Simulation summary

| Compound | Symmetry | System | Theory | Volume per atom [Å³ per atom] | expt. |
|---|---|---|---|---|---|
| CsNaLiTaS$_4$ | No. 82 | under 3 GPa | rev-vdW-DF2 | 25.3 | - |
| Ru | Fmm2 | - | r2SCAN-L | 13.9 | Ru (P63/mmc): volume = 13.55 Å³/atom (diffraction) |
| Hf$_2$RuN$_3$ | No. 71 | - | PBEsol | 10.9 | - |
| Mg$_4$Pd$_3$In | No. 123 | - | PBEsol | 16.9 | - |
| CuAgZnSiSTe$_3$ | No. 1 | under biaxial strain of -1.6% in the (001) plane | HSE06 | 25.7 | - |
| NbAu$_3$ | No. 123 | - | mBEEF | 16.9 | - |
| NaLiBe$_2$Sb$_2$ | No. 164 | +3.6% [11$\bar{2}$0] uniaxial strain | PET-OMAD-S (machine-learned potential) | 19.7 | - |
| Fe$_2$CoSn | No. 216 | - | PET-OMat-S (machine-learned potential) | 13.3 | - |
| Zn$_6$S$_5$O | No. 6 | - | r2SCAN | 18.1 | - |
| Na$_2$LaTlI$_6$ | No. 146 | under 3 GPa | r2SCAN | 37.3 | - |
| Ti$_2$PtAuIn$_2$ | No. 187 | - | HSE06 | 17.9 | - |
| rhombohedral perovskite BiAlO$_3$ | - | - | PBEsol | 11.0 | - |